DFT results

Q: What does r2SCAN give for ScZrZn2 (Fm-3m, No. 225)?
A: The a-axis lattice constant is 6.648 Å, the ρ_calc is 6.034 g/cc, the mean nearest-neighbour (NN) spacing is 2.879 Å and the shortest interatomic distance is 2.879 Å.

Q: What does PBEsol+D3(BJ) give for substitutional As on the S site in Cu2InBS4 (I-4, No. 82) (sublattice concentration 1/20) (remark: doubtful: the moment doesn't fit the electron count, so bands are partly filled on this k-mesh)?
A: The net μ_spin per cell is 0.859 μB and the largest local spin magnetic moment μ_spin is 0.115 μB.

Task: estimate the PBEsol result for a neutral Hf-on-Na antisite in NaAu3HfTe4 (P-43m) (36-atom cell, from the pure elements).
Answer: E_f 3.52 eV

Task: estimate the PBEsol result for a (1 1 0)-oriented Sc4AuGa3 surface (P4/mmm, No. 123) (d_slab = 9.4 Å).
Answer: specific surface energy 1.31 J m-2

Q: What does r2SCAN give for the (010) surface of Sr2CaIr (Pnma) (9.7 Å film)?
A: The mean nearest-neighbour (NN) spacing is 2.949 Å, the vertical distance between the film's topmost and bottommost nuclei is 8.169 Å and the shortest interatomic distance is 2.848 Å.

Q: What does MACE-MPA-0 (machine-learned potential) give for a neutral V-on-Te antisite (site 1 of 4) in WMo2VTe8 (P-6m2) (36-atom cell, from the pure elements) (remark: doubtful: it includes the strain energy of another functional's geometry)?
A: The E_f is 2.41 eV.

Q: What does r2SCAN+D3(BJ) give for neutral interstitial Mg in MgCd2S2Se (Cm, No. 8) (36-atom host supercell, chemical potentials taken from the elemental phases) (remark: doubtful: it includes the strain energy of another functional's geometry)?
A: The E_f is 1.08 eV.

Task: estimate the r2SCAN result for a substitutional Se dopant in cubic diamond (C) (sublattice concentration 1/54) (remark: doubtful: the moment doesn't fit the electron count, so bands are partly filled on this k-mesh).
Answer: net μ_spin per cell 0.545 μB and largest local spin magnetic moment μ_spin 0.086 μB

Q: What does AM05 give for substitutional Zr on the Ta site in TaVW4Mo2 (P-4m2, No. 115) (sublattice concentration 1/4)?
A: The electronic DOS in a window of about ±0.4 eV centered on the Fermi energy is 0.489 states/eV per atom.

Q: What does r2SCAN+SOC give for a neutral In-site vacancy (site 1 of 3) in In5Al (Cmmm, No. 65) (36-site supercell)?
A: The electronic DOS in a window of about ±0.4 eV centered on the Fermi energy is 0.445 states/eV per atom.

Task: estimate the HSE06 result for CoPd2 (C2/m, No. 12).
Answer: magnetic moment per atom 0.93 μB/atom

Task: estimate the HSEsol+SOC result for a neutral S-site vacancy (site 2 of 4) in a sheet of Hf4ZrS8Te2 (30-site supercell).
Answer: theoretical largest eigenvalue gap in the neighborhood of the Fermi level 0.529 eV and theoretical energy of the lowest unoccupied state relative to the highest occupied state 0.529 eV

Q: What does SevenNet-l3i5 (machine-learned potential) give for substitutional P on the Te site (site 2 of 5) in SnGe7Se3Te5 (Pm, No. 6) (sublattice concentration 1/10)?
A: The energy of substitution is 0.46 eV.

Q: What does rVV10 give for TaAt4 (C2/m)?
A: The theoretical energy of the lowest unoccupied state relative to the highest occupied state is 0.155 eV.

Q: What does CHGNet 0.3.0 (machine-learned potential) give for Na2LiMoO3F3 (R3, No. 146)?
A: The bulk modulus B is 40 GPa.

Task: estimate the HSE06 result for the (100) surface of MnFe7 (I4/mmm) (9.9 Å film).
Answer: theoretical band gap 0.00 eV

Task: estimate the r2SCAN result for a (11-20)-oriented Nb4AuAlC2 surface (P-6m2, No. 187) (d_slab = 7.8 Å).
Answer: vacuum work function 3.69 eV

Q: What does mBEEF give for substitutional C on the N site in SrLaRh2N2 (P-4m2, No. 115) (sublattice concentration 1/8) (remark: doubtful: it includes the strain energy of another functional's geometry)?
A: The energy of substitution is 1.31 eV.

Task: estimate the rev-vdW-DF2 result for a neutral Cd-site vacancy in CdSn2Te3 (I4/mmm, No. 139) (30-atom host supercell, chemical potentials taken from the elemental phases) (remark: doubtful: it includes the strain energy of another functional's geometry).
Answer: E_f 0.73 eV

Q: What does r2SCAN give for substitutional Mg on the Cu site in Sr2CuO3 (Immm, No. 71) (sublattice concentration 1/5)?
A: The a-axis lattice constant is 3.498 Å, the length of lattice vector b is 3.934 Å, the unit-cell parameter c is 12.70 Å, the average distance from the dopant site to its 4 nearest neighbors is 1.995 Å and the volumetric strain based on volume per atom is 0.678 %.

Task: estimate the r2SCAN result for the (10-10) surface of Y4Ag2ZnAl (R-3m) (7.3 Å film).
Answer: theoretical band gap 0.00 eV

Task: estimate the r2SCAN result for Se substituting for P (next to 3 Nb and 3 Ti) in TiNb3C2P2 (P3m1) (1 in 8).
Answer: energy of substitution 0.24 eV

Q: What does r2SCAN give for a neutral Ti-site vacancy (8-fold site) in Ti5Ge3N (P63/mcm, No. 193) (36-atom host supercell, chemical potentials taken from the elemental phases)?
A: The E_f is 2.30 eV.

Task: estimate the HSE06 result for substitutional Mo on the In site in CuAu-ordered CuInS2 (P-4m2, No. 115) (sublattice concentration 1/8) (remark: doubtful: it includes the strain energy of another functional's geometry).
Answer: energy of substitution 1.82 eV

Task: estimate the PBEsol+DMFT result for a (1 1 0)-oriented K2MnH6 surface (Fm-3m, No. 225) (d_slab = 8.6 Å).
Answer: largest lasting magnetic moment of any d shell in the paramagnetic regime 3.275 μB and largest equal-time local magnetic moment of any d shell 3.437 μB

Task: estimate the HSE06 result for Ca2Ta2O7 (C2/m, No. 12).
Answer: a-axis lattice constant 6.680 Å, length of lattice vector b 9.750 Å, unit-cell parameter c 5.535 Å, ρ_calc 5.194 g/cc, mean nearest-neighbour (NN) spacing 1.939 Å and conventional-cell β 100.7 °

Q: What does r2SCAN give for Cs2Pd3S4 (Fmmm, No. 69)?
A: The a-axis lattice constant is 6.328 Å, the length of lattice vector b is 10.71 Å, the unit-cell parameter c is 14.35 Å, the ρ_calc is 4.871 g/cc, the mean nearest-neighbour (NN) spacing is 2.644 Å and the shortest interatomic distance is 2.356 Å.
As measured, it has a = 6.275 Å (diffraction, on the paper's own axes). As measured, Cs2Pd3S4 (C2/m) has a density of 5.07 g/cm³ (X-ray).

Task: estimate the HSE06 result for a film with its surfaces parallel to the (0001) planes of Pt2Cu (approximately 13 Å thick, with Pd on the outermost Pt sites).
Answer: vacuum work function 5.24 eV

Task: estimate the HSE06 result for a (1 1 0)-oriented Bi2Ti2O7 surface (C2/m, No. 12) (d_slab = 11.2 Å).
Answer: theoretical Eg^dir 3.796 eV
Measurements on bulk Bi2Ti2O7 (pyrochlore, Fd-3m) find a band gap of 2.8 eV (approximate).

Q: What does r2SCAN give for Cl substituting for O (next to 2 Ir and 1 W) in IrWO5 (Amm2) (1 in 20)?
A: The electronic DOS in a window of about ±0.4 eV centered on the Fermi energy is 0.301 states/eV per atom.

Task: estimate the HSE06 result for a neutral O vacancy (site 1 of 2) in SrYCr2O8 (I-4m2) (36-atom cell).
Answer: electronic DOS in a window of about ±0.4 eV centered on the Fermi energy 0.080 states/eV per atom, near-EF spin polarization 85.30 %, net μ_spin per cell 5 μB and largest local spin magnetic moment μ_spin 1.604 μB

Q: What does PET-MAD-S 1.6 (machine-learned potential) give for HfZr9Ga6O2 (P1, No. 1) (far configuration)?
A: The pair interaction energy E_int (negative values indicate attraction) is -0.214 eV.